{"formula": "Zn2GeAs3", "sg": "Cm, no. 8", "xc": "MVS", "electronic DOS in a window of about ±0.2 eV centered on the Fermi energy [states/eV per atom]": 0.353}
{"formula": "AlGa3Sn4S4", "sg": "Pm, no. 6", "case": "at 3 GPa", "xc": "r2SCAN+rVV10", "remark": "doubtful: the cells may differ in a second way, such as a distortion that only some of them made, so their differences needn't come from the stated change", "mean atomic volume [Å3/atom]": 22.6}
{"formula": "NiGe2 (nickel digermanide)", "sg": "C2/m, no. 12", "xc": "vdW-DF-C09", "electronic DOS in a window of about ±0.2 eV centered on the Fermi energy [states/eV per atom]": 0.334}
{"formula": "SnC2N2S2", "sg": "P-1, no. 2", "experiment": "optical gap = 3.37 eV (powder, diffuse reflectance)", "xc": "DD-r2SCANH", "calculated electronic band gap [eV]": 3.73}
{"formula": "GeMg4O5", "sg": "I4/mmm", "case": "at 20 GPa", "xc": "HLE17", "power reflection coefficient at 589 nm [%]": 13.94, "real refractive index (193 nm)": 1.918, "k (193 nm)": 0.333}
{"formula": "Hf2GeSiO8", "sg": "P-4m2, no. 115", "case": "+1.5% biaxial strain in the (001) plane", "xc": "WC", "CBM effective mass [mₑ]": 0.58}
{"formula": "YCu7O12", "sg": "Im-3, no. 204", "xc": "MACE-MPA-0 (machine-learned potential)", "mean atomic volume [Å3/atom]": 9.9}
{"formula": "Ge9Sn", "sg": "I-4", "case": "+1.6% biaxial strain in the (001) plane", "xc": "rSCAN", "electronic DOS in a window of about ±0.2 eV centered on the Fermi energy [states/eV per atom]": 0.005}
{"formula": "Ru2Ge", "sg": "P-62m, no. 189", "xc": "r2SCAN meta-GGA", "bulk modulus [GPa]": 242}
{"formula": "Al2B4NAs5", "sg": "Cm", "xc": "r2SCAN meta-GGA", "ΔE_f [eV/atom]": -0.11}
{"formula": "NpAsTe", "sg": "P4/nmm", "xc": "r2SCAN meta-GGA", "magnetic moment per atom [Bohr magnetons per atom]": 1.18}
{"formula": "Fe3Pd5", "sg": "P4/mmm, no. 123", "case": "-1.6% uniaxial strain along [100]", "xc": "DFT (PBEsol)", "magnetic moment per atom [Bohr magnetons per atom]": 1.32}
{"formula": "CoNi4Fe3", "sg": "I4/mmm, no. 139", "xc": "DFT (PBEsol)", "remark": "doubtful", "mean atomic volume [Å3/atom]": 10.7}
{"formula": "orthorhombic indium tungstate", "case": "+1.5% biaxial strain in the (001) plane", "xc": "DFT (PBEsol)", "wavenumber of the lowest-lying optical phonon at the Brillouin zone centre (negative if imaginary) [cm⁻¹]": 29.16}
{"formula": "CrNbCN", "sg": "P4/mmm, no. 123", "case": "+1.6% biaxial strain in the (001) plane", "xc": "DFT (PBEsol)", "mean atomic volume [Å3/atom]": 10.2}
{"formula": "MgPb4S5", "sg": "R-3m, no. 166", "xc": "DFT (PBEsol)", "ΔE_f [eV/atom]": -0.70}
{"formula": "RuIrCuZn", "sg": "F-43m, no. 216", "case": "on the lattice of FeIrCuZn", "xc": "DFT-LDA", "remark": "doubtful: the average over energy may be far from the value at the Fermi level itself, and can even change the other way", "electronic DOS in a window of about ±0.2 eV centered on the Fermi energy [states/eV per atom]": 0.838}
{"formula": "Pt10NiPd", "sg": "P2/m", "xc": "r2SCAN meta-GGA", "remark": "doubtful: the cells may differ in a second way, such as a distortion that only some of them made, so their differences needn't come from the stated change", "relative energy vs. Cm ordering [meV per atom]": 4.923}
{"formula": "CrB-type scandium monosilicide", "sg": "Cmcm, no. 63", "case": "+2% biaxial strain in the (100) plane", "xc": "DFT (PBEsol)", "electronic DOS in a window of about ±0.2 eV centered on the Fermi energy [states/eV per atom]": 0.567, "Fermi-surface average of v_F [10⁵ m/s]": 4.060, "elastic strain energy [meV per atom]": 9.635, "mean in-plane stress (negative in compression) [GPa]": 4.081}
{"formula": "Ga4C2SSe", "sg": "I-4, no. 82", "xc": "DFT (PBEsol)", "CBM effective mass [mₑ]": 0.26}
{"formula": "ScP (scandium phosphide)", "sg": "P-6m2, no. 187", "experiment": "ScP (Fm-3m): formation enthalpy = -343 kJ/mol (298 K, Knudsen effusion at 1767-2209 K)", "xc": "DFT (PBEsol)", "ΔE_f [eV/atom]": -1.24}
{"formula": "Ta4Au", "sg": "Fmmm, no. 69", "xc": "MS-B86bl", "electronic DOS in a window of about ±0.2 eV centered on the Fermi energy [states/eV per atom]": 0.958}
{"formula": "Ti5Mn3", "sg": "P4/mmm, no. 123", "xc": "DFT (PBEsol)", "calculated density [g/cm³]": 6.130, "average nearest-neighbor distance [Å]": 2.513, "lattice parameter a [Å]": 2.978, "c [Å]": 12.34, "mean first-shell distance ⟨R⟩ for the Ti site [Å]": 2.724}
{"formula": "Sc4PdPtAl2", "sg": "Pmm2", "xc": "PET-OMat-S (machine-learned potential)", "ΔE_f [eV/atom]": -0.73}